Simulation summary

Fe1 Pt2 [I4/mmm] | PBE | cell volume per atom 14.5 Å³/atom
Hf3 O8 Zr1 [P1] | PBE | cell volume per atom 11.5 Å³/atom
Cd2 Pb2 Sn1 Te5 [R3m] | PET-OMAD-S (machine-learned potential) | cell volume per atom 30.2 Å³/atom
Mo1 N2 Zr1 [P3̄m1], +3% biaxial strain in the (11-20) plane | PET-OMat-S (machine-learned potential) | cell volume per atom 11.6 Å³/atom
Cu3 Ni2 [C2/m] | PBEsol | cell volume per atom 10.9 Å³/atom
PdSe [P42/m], -2% uniaxial strain along [100] | PBEsol | cell volume per atom 19.4 Å³/atom; vs observed: unstrained PdSe (P42/mbc): volume = 19.50 Å³/atom (153 K, diffraction)
Ga1 In4 P5 [Imm2] | PBEsol | cell volume per atom 24.3 Å³/atom
As3 Li2 [C2/m] | PBE | cell volume per atom 22.7 Å³/atom